DFT results

ScIn2Ga2N5 (Imm2, No. 44) | PET-MAD-S 1.6+D3(BJ) (machine-learned potential) | VRH shear modulus G: 66.69 GPa | Young's modulus (Voigt–Reuss–Hill average): 175.4 GPa | VRH Poisson's ratio: 0.315 | polycrystalline P-wave velocity: 6.433 km s⁻¹ | isotropic aggregate V_S: 3.344 km s⁻¹ | θ_D from elastic constants: 468.1 K
Sr2MgSb2 (Cmc21, No. 36) | PET-MAD-S 1.6 (machine-learned potential) | incompressibility: 32 GPa
MoRu3Co2 (P-6m2, No. 187) | r2SCAN+rVV10 | magnetization M: 0.61 μ_B/atom
MoB (I41/amd), +1.6% biaxial strain in the (100) plane | DFT-r2SCAN | V/N: 10.5 Å3/atom; vs lab value: unstrained MoB (I41/amd): volume 10.23 Å³/atom (diffraction)
HfNbTi2N4 (I4/mmm, No. 139) | DFT-r2SCAN | calculated energy band gap: 0.00 eV
SrYAgSe3 (Cmcm) | DFT-r2SCAN | direction-averaged hole mass m_h (harmonic mean): 0.478 m_0
trigonal Se, uniaxially strained by +3% along [0001], zero transverse strain | r2SCAN+rVV10 | strain energy per atom: 6.726 meV atom⁻¹ | applied uniaxial stress (σ > 0 for tension): 2.652 GPa
In4O4I3Br (Cm) | DFT (LDA) | V/N: 22.4 Å3/atom
Mg5SSe4 (I4/mmm, No. 139) | DFT-PBEsol | lowest optical phonon frequency at Γ (imaginary shown as negative): 64.09 cm⁻¹ | mean clamped-ion dielectric constant: 6.397 | n_avg (long-wavelength limit, mean over directions): 2.529 | birefringence (n_e − n_o): -0.008
tetragonal Mn3Ga, -2% [001] uniaxial strain | DFT-PBEsol (remark: without LO-TO splitting) | highest Γ-point phonon frequency: 281 cm⁻¹
AgAl3 (C2/c, No. 15) | DFT-PBEsol | room-temperature resistivity: 7.6 μΩ-cm
KNa3O2 (P-4m2, No. 115) | DFT-r2SCAN | direction-averaged hole mass m_h (harmonic mean): 4.336 m_0
LiTiRhGe (F-43m) | WC (remark: doubtful) | direction-averaged hole mass m_h (harmonic mean): 1.064 m_0
WIr (Cmmm, No. 65), fixed VIr cell | DFT-PBEsol | calculated energy band gap: 0.00 eV
CaHOF (R3m, No. 160), +0.8% biaxial strain parallel to (0001) | DFT-HSE06 | calculated energy band gap: 6.61 eV
Re5Ga (Cmmm), -3% biaxial strain in the (100) plane | DFT-PBEsol | lowest optical phonon frequency at Γ (imaginary shown as negative): 103.4 cm⁻¹
W2VC3 (Cm, No. 8) | DFT-r2SCAN | formation energy per atom: -0.21 eV atom⁻¹
Zn3Se2Te (P3m1, No. 156) | DFT-PBEsol (remark: without LO-TO splitting) | highest Γ-point phonon frequency: 237 cm⁻¹
CaPb2Br5Cl (Cm, No. 8) | DFT-HSE06 | calculated energy band gap: 4.31 eV
Ti2VMoC4 (P2/m, No. 10) | DFT-PBEsol | formation energy per atom: -0.64 eV atom⁻¹
Cs3La3TeS5 (Cm, No. 8) | MACE-MPA-0 (machine-learned potential) | incompressibility: 29 GPa
LaMnAsO6 (P312, No. 149), fixed LaMnSbO6 cell | DFT-r2SCAN | magnetization M: 0.33 μ_B/atom
Ti6ZnSn2 (P-62m, No. 189) | DFT-PBEsol | DOS within ~0.2 eV of E_F: 0.998 states/eV per atom | VRH shear modulus G: 55.91 GPa | Young's modulus (Voigt–Reuss–Hill average): 145.3 GPa | C11: 200.9 GPa | C12: 89.09 GPa | C13: 96.57 GPa
TaRh (P4/mmm, No. 123) | PET-MAD-S 1.6 (machine-learned potential) | C44: 71.98 GPa | VRH Poisson's ratio: 0.366 | polycrystalline P-wave velocity: 4.445 km s⁻¹ | isotropic aggregate V_S: 2.041 km s⁻¹ | θ_D from elastic constants: 274.0 K
YVO4 (I41/amd, No. 141) | PET-OMAD-S (machine-learned potential) | C44: 43.16 GPa | frequency of the highest optical mode at Γ in the computed cell: 888.6 cm⁻¹ | VRH Poisson's ratio: 0.335 | polycrystalline P-wave velocity: 6.813 km s⁻¹ | isotropic aggregate V_S: 3.395 km s⁻¹ | θ_D from elastic constants: 480.6 K; vs lab value: C44 48.2 GPa (zircon, 300 K, ultrasonic); YVO4 (I41/amd): Poisson's ratio 0.33 (single crystal, Nd-doped)
MgZnGeSe4 (I-4) | SevenNet-l3i5 (machine-learned potential) | VRH shear modulus G: 16.20 GPa | Young's modulus (Voigt–Reuss–Hill average): 41.93 GPa | C11: 49.78 GPa | C12: 29.57 GPa | C13: 26.21 GPa | C33: 43.46 GPa
BeCd2O3 (Imm2, No. 44) | optB86b-vdW | electron effective mass m*: 0.15 m_0
LiTlMoF6 (P312, No. 149) | DFT (LDA) | magnetization M: 0.22 μ_B/atom
AgCuZnSiSe4 (I-4), +1% biaxial strain in the (100) plane | DFT-r2SCAN | lowest optical phonon frequency at Γ (imaginary shown as negative): 47.91 cm⁻¹
GaAlBN3 (Imm2, No. 44) | HSEsol | electron effective mass m*: 0.40 m_0
OCl2 (I41/amd, No. 141) | HISS | calculated energy band gap: 3.76 eV
PtO2 (P-3m1, No. 164), fixed NiO2 cell | HSE06+D3 | calculated energy band gap: 3.39 eV; vs lab value: PtO2 (P-3m1): band gap 1.8 eV (nanostructure, quoted from Jin et al.)